{"compound": "GeHoSi", "space_group": "No. 63", "method": "r²SCAN", "cell volume per atom [Å^3/atom]": 20.4}
{"compound": "Fe4Ga13", "space_group": "No. 12", "method": "r²SCAN", "cell volume per atom [Å^3/atom]": 14.8}
{"compound": "tetragonal NdO4V", "method": "r²SCAN", "cell volume per atom [Å^3/atom]": 14.5, "expt.": "volume 14.39 Å³/atom (diffraction)"}
{"compound": "As3Ge2Sn", "space_group": "No. 12", "method": "r2SCAN+rVV10", "cell volume per atom [Å^3/atom]": 25.1}
{"compound": "La2Rh4P3", "space_group": "I-4m2", "method": "r²SCAN", "cell volume per atom [Å^3/atom]": 17.9}
{"compound": "BiTe", "space_group": "P-3m1", "method": "r2SCAN+D4", "cell volume per atom [Å^3/atom]": 35.3, "expt.": "volume 33.94 Å³/atom (diffraction)"}
{"compound": "Pd2Se", "space_group": "No. 62", "method": "r2SCAN+rVV10", "cell volume per atom [Å^3/atom]": 16.4}
{"compound": "Co2Al", "space_group": "P-3m1", "method": "r²SCAN", "cell volume per atom [Å^3/atom]": 11.5}
{"compound": "Ca3Cu12O48Sn16V", "space_group": "No. 42", "method": "HSE", "cell volume per atom [Å^3/atom]": 11.2}
{"compound": "Ag2KS4Sb", "space_group": "No. 121", "method": "HSE06+D3", "cell volume per atom [Å^3/atom]": 23.9, "expt.": "volume 25.01 Å³/atom (diffraction)"}
{"compound": "MgTiNi", "space_group": "P4/nmm", "method": "r²SCAN", "cell volume per atom [Å^3/atom]": 15.7}
{"compound": "A15 Mo3Os", "method": "r2SCAN+rVV10", "cell volume per atom [Å^3/atom]": 15.2, "expt.": "volume 15.34 Å³/atom (diffraction)"}
{"compound": "CaIn16O40Sr15", "space_group": "No. 1", "method": "r2SCANh", "cell volume per atom [Å^3/atom]": 15.4}
{"compound": "Cu2InLu2", "space_group": "No. 127", "method": "r²SCAN", "cell volume per atom [Å^3/atom]": 19.8}
{"compound": "CrI2Cl", "space_group": "C2/m", "method": "r2SCAN+rVV10", "cell volume per atom [Å^3/atom]": 31.2}
{"compound": "IrNiSi", "space_group": "No. 216", "method": "r²SCAN", "cell volume per atom [Å^3/atom]": 13.4}
{"compound": "La3OZn", "space_group": "No. 63", "method": "r2SCAN+rVV10", "cell volume per atom [Å^3/atom]": 24.7}
{"compound": "Al2N4SnZn", "space_group": "No. 121", "method": "r²SCAN", "cell volume per atom [Å^3/atom]": 11.8}
{"compound": "O13Pb4TeTi3", "space_group": "No. 160", "method": "r2SCAN+U", "cell volume per atom [Å^3/atom]": 13.3}
{"compound": "LiAg7Cr8Zr8S32", "space_group": "Fmm2", "method": "r²SCAN", "cell volume per atom [Å^3/atom]": 20.5}
{"compound": "CaAg2SiSe4", "space_group": "I222", "method": "HSE", "cell volume per atom [Å^3/atom]": 24.9}
{"compound": "CsCl-type SbY", "space_group": "No. 221", "method": "r2SCAN+rVV10", "cell volume per atom [Å^3/atom]": 27.1, "expt.": "SbY (Fm-3m): volume 29.28 Å³/atom (diffraction)"}
{"compound": "CaO5Sr4", "space_group": "No. 87", "method": "r2SCAN+rVV10", "cell volume per atom [Å^3/atom]": 16.3}
{"compound": "CSiV2", "space_group": "No. 194", "method": "r²SCAN", "cell volume per atom [Å^3/atom]": 11.2}